{"compound": "Y2OBr2", "space_group": "C2/m", "system": "sheet, 2 layers", "method": "HISS+SOC", "calculated smallest direct gap [eV]": 0.615}
{"compound": "ordered Mg₀.₂₅Zn₀.₇₅O", "space_group": "Pmc2₁", "system": "N(O) (site 1 of 4), 12.5% N doping", "method": "PBEsol+U", "remark": "doubtful", "calculated widest gap near the Fermi level [eV]": 0.539, "lab value": "Mg0.25Zn0.75O (alloy, wurtzite, P63mc): band gap 3.8 eV (film, 300 K, optical absorption)"}